Task: estimate the PBEsol result for Ga2W2BC in Amm2.
Answer: formation energy 0.29 eV/atom

Q: What does LDA give for wurtzite GaP in P63mc (+0.8% uniaxial strain along [11-20])?
A: The mean atomic volume is 19.8 Å3/atom.
In experiments on unstrained GaP (F-43m), the volume is 20.24 Å³/atom (diffraction).

Task: estimate the PBEsol result for TaAgCs2S4 in Fddd (ε = +3% along [001], all other strain components zero).
Answer: total energy per atom referenced to zero strain 1.524 meV atom⁻¹ and uniaxial stress σ (positive in tension) 0.609 GPa

Q: What does Stillinger-Weber (force field) give for Hg8S4Te3Se in P3m1 (remark: without LO-TO splitting)?
A: The highest phonon wavenumber at q = 0 (without LO–TO splitting) is 331 cm-1.

Task: estimate the r2SCAN result for Ag2P in P6/mmm.
Answer: formation energy 0.46 eV/atom

Q: What does PBEsol give for Rb2ZnSeSO6 in R-3m (remark: doubtful)?
A: The hole effective mass (harmonic mean over directions) is 8.302 m_e.

Task: estimate the PBEsol result for FeCo in Amm2 (+2.4% equibiaxial strain in (100)).
Answer: magnetic moment per atom 2.16 Bohr magnetons per atom
In experiments on unstrained FeCo (Pm-3m), the saturation moment per atom is 2.4 μB (nearly complete atomic order).

Q: What does MACE-MPA-0 (machine-learned potential) give for Al2In2As2SbP in P1 (P1 ordering, 56% unlike pairs)?
A: The mean atomic volume is 26.9 Å3/atom.

Q: What does r2SCAN give for In2PSb in P3m1?
A: The theoretical density is 5.238 g/cm3, the average nearest-neighbor distance is 2.635 Å, the unit-cell parameter a is 4.391 Å, the lattice parameter c is 7.259 Å and the ⟨d_NN⟩ (In site, 4-fold coordination) is 2.704 Å.

Task: estimate the LDA result for a sheet of SnAs2Se2Te2.
Answer: theoretical VBM–CBM gap 0.20 eV

Task: estimate the PBEsol result for tungsten phosphide in P63/mmc (P = 2.5 GPa, initial structure type NiAs).
Answer: theoretical density 12.62 g/cm3, average nearest-neighbor distance 2.443 Å and closest interatomic contact involving tungsten 2.443 Å
In the lab, WP (MnP-type, Pnma) at ambient pressure shows a density of 12.3 g/cm³.

Task: estimate the PET-OMat-S (machine-learned potential) result for AlScGaInO6 in Cm (ε_[010] = +3%, uniaxial).
Answer: total energy per atom referenced to zero strain 7.402 meV atom⁻¹ and uniaxial stress σ (positive in tension) 6.528 GPa

Task: estimate the PBEsol result for PdPtFe3 in P4mm.
Answer: N(E) within ~0.2 eV of E_F 0.744 states/eV per atom, degree of spin polarisation around E_F -34.25 % and largest atomic spin magnetic moment 2.909 Bohr magnetons

Q: What does LDA (VWN) give for Ni3Pt3Fe2 in P-4m2 (-3% equibiaxial strain in (001))?
A: The N(E) within ~0.2 eV of E_F is 0.990 states/eV per atom, the degree of spin polarisation around E_F is -49.73 % and the largest atomic spin magnetic moment is 2.900 Bohr magnetons.

Q: What does PBEsol give for CdSiMoO6 in P312?
A: The elastic stiffness coefficient c33 is 149.6 GPa, the elastic stiffness coefficient c44 is 38.83 GPa, the VRH Poisson's ratio is 0.330, the longitudinal wave speed c_L in a polycrystal is 6.229 km/s, the polycrystalline shear wave velocity is 3.135 km/s and the θ_D from elastic constants is 467.6 K.

Task: estimate the PBEsol result for CdAgN in P63/mmc.
Answer: mean atomic volume 15.2 Å3/atom